Simulation summary

monoclinic WP₂ was studied in PBE, where its volume equals 14.8 A^3/atom. Experiment gives it a volume of 14.60 Å³/atom (diffraction).
CuTaS2 [Pnma] was studied in r2SCAN, where its volume equals 16.4 A^3/atom.
CuRbF₄ [I4/mcm, No. 140] was studied in PBE, where its volume equals 18.9 A^3/atom.
BiBO₃ [P2₁/c, No. 14] was studied in HSE06, where its volume equals 13.4 A^3/atom. Experiment gives it a volume of 13.07 Å³/atom (diffraction).
TiMgCs₂Se₄ [Fddd, No. 70] was studied in PBE, where its volume equals 37.8 A^3/atom.
CoMn [Pm3̄m, No. 221] was studied in r2SCAN, where its volume equals 12.3 A^3/atom.
Cd₃Na₂KP₃ [P6₃/mcm, No. 193] was studied in r2SCAN, where its volume equals 24.6 A^3/atom.
Within r2SCAN, ThFe2 [Fd-3m] is found to have a volume of 17.4 A^3/atom. When ThFe2 (I4/mmm) is measured, the volume is 26.69 Å³/atom (diffraction).